Formula & Space group & Case & Functional & Remark & Result & expt. \\
\hline
CdZnSeTe & Pm & +2% biaxial strain in the (001) plane & PET-MAD-S 1.6+D3(BJ) (machine-learned potential) & - & volume 28.6 Å³/atom & - \\
Cu3Au-type PtCu3 & - & - & PBE & - & Poisson's ratio (Hill average) 0.354; longitudinal speed of sound in a polycrystal 4.396 km/s; transverse speed of sound in a polycrystal 2.087 km/s; elastic Debye temperature 297.5 K & - \\
HfWN & Cm & - & PBEsol & - & density of states within about 0.2 eV of the Fermi level 0.318 states/eV per atom & - \\
Bi4PO4Br & C2/m & - & PBE & - & volume 19.9 Å³/atom & - \\
MgZnO2 & Ima2 & +2.25% uniaxial strain along [010] & rigid-ion Morse (force field) & - & energy relative to the unstrained cell 1.460 meV/atom; uniaxial stress, positive in tension 1.688 GPa & - \\
Co2HfSi2 & I4/mmm & biaxially strained by +1.6% in the (001) plane, cell otherwise fixed & PBE & - & density of states within about 0.2 eV of the Fermi level 0.599 states/eV per atom; energy relative to the unstrained cell 8.911 meV/atom; mean in-plane stress, positive in tension 6.314 GPa & - \\
MnPBr & Pca21 & spins ferromagnetic & PBE & - & net magnetic moment 0.34 μB/atom & - \\
Mg3ZnO4 & C2/m & - & PBEsol & - & static dielectric constant 12.7 & - \\
Sr2SnTiO6 & I4/m & - & PBE & - & calculated smallest direct gap 2.829 eV & - \\
arsenopyrite FeAsS & - & biaxially strained by -2.25% in the (001) plane & PBEsol & - & volume 13.4 Å³/atom & unstrained FeAsS (P21/c): volume 14.62 Å³/atom (diffraction) \\
TaZn2 & Cmmm & +1.6% [001] uniaxial strain, lateral dimensions fixed & PBEsol & - & density of states within about 0.2 eV of the Fermi level 0.293 states/eV per atom; energy relative to the unstrained cell 2.115 meV/atom; uniaxial stress, positive in tension 3.085 GPa & - \\
ZrTiO4 & Cmmm & +1.5% [001] uniaxial strain, lateral dimensions fixed & PBE & - & energy relative to the unstrained cell 3.276 meV/atom; uniaxial stress, positive in tension 6.265 GPa & - \\
VCuI2H & P2/m & - & PBEsol & doubtful: differences from other cells or methods may come from unequal k-meshes, smearings or other settings & largest spin moment on one atom 1.766 μB & - \\
ScSbSe2Te & R3m & - & PBE+D3(BJ) & - & calculated smallest direct gap 1.172 eV & - \\
RbCdCl3 & P63mc & - & PET-OMAD-S+D3(BJ) (machine-learned potential) & - & lowest optical phonon at the zone centre (negative if imaginary) 14.36 cm⁻¹ & - \\
GeNBr & - & atomically thin sheet, in the TiNBr lattice & PBEsol & - & electron affinity 5.38 eV & - \\